Computed values

Q: What does DFT (LDA) give for V3Co (Pm-3n) (remark: doubtful: the average over energy may be far from the value at the Fermi level itself, and can even change the other way)?
A: The DOS within ~0.2 eV of E_F is 0.831 states/eV per atom.

Q: What does MS0 give for Zr3S4Te2 (P3m1) (under 6 GPa)?
A: The DOS within ~0.2 eV of E_F is 0.249 states/eV per atom.

Q: What does DFT-r2SCAN give for TaIn2 (P6222)?
A: The DOS within ~0.2 eV of E_F is 0.649 states/eV per atom.

Q: What does DFT-r2SCAN give for Cr3Si (Fm-3m) (remark: doubtful)?
A: The DOS within ~0.2 eV of E_F is 0.652 states/eV per atom, the average Fermi velocity is 2.510 10⁵ m/s, the spin polarization near E_F is -99.98 %, the G_H is 90.03 GPa, the Young's modulus E in the Hill approximation is 216.1 GPa and the elastic stiffness coefficient c11 is 211.7 GPa.
In experiments on Cr3Si (Pm-3n), the shear modulus is 137 GPa and the Young's modulus is 342 GPa (single crystal, Voigt-Reuss mean of ultrasonic elastic constants).

Task: estimate the DFT-r2SCAN result for Rh2CoPtAl4 (R-3m) ((0001)-plane biaxial strain: -1%).
Answer: DOS within ~0.2 eV of E_F 0.216 states/eV per atom, spin polarization near E_F 36.50 % and maximum site-projected spin moment 1.310 Bohr magnetons

Q: What does OFR2 give for CoPt2Cu2 (P-3m1) (-1.2% [0001] uniaxial strain)?
A: The DOS within ~0.2 eV of E_F is 0.761 states/eV per atom, the spin polarization near E_F is -51.86 % and the maximum site-projected spin moment is 1.890 Bohr magnetons.

Task: estimate the DFT-HSE06 result for Co3CuNi4 (Cm).
Answer: DOS within ~0.2 eV of E_F 0.243 states/eV per atom, spin polarization near E_F -16.89 % and maximum site-projected spin moment 2.188 Bohr magnetons

Q: What does BEEF-vdW give for MgCdHg2Se4 (P4mm) (on the lattice of MgCdHg2S4)?
A: The DOS within ~0.2 eV of E_F is 0.372 states/eV per atom.

Task: estimate the TM result for BaMg2LaFe (P4/mmm) ((001)-plane biaxial strain: +2%).
Answer: DOS within ~0.2 eV of E_F 0.917 states/eV per atom, E_strained − E_unstrained 4.746 meV/atom and direction-averaged in-plane stress σ_ip (positive for tension) 1.321 GPa

Task: estimate the DFT-r2SCAN result for Mo2Ru3 (I4/mmm).
Answer: DOS within ~0.2 eV of E_F 1.123 states/eV per atom

Q: What does OFR2 give for TiPd2 (I4/mmm) (under 10 GPa)?
A: The DOS within ~0.2 eV of E_F is 0.641 states/eV per atom and the average Fermi velocity is 3.457 10⁵ m/s.

Q: What does r2SCAN+rVV10 give for Ti5Ge2Si3 (P2/m)?
A: The DOS within ~0.2 eV of E_F is 0.480 states/eV per atom.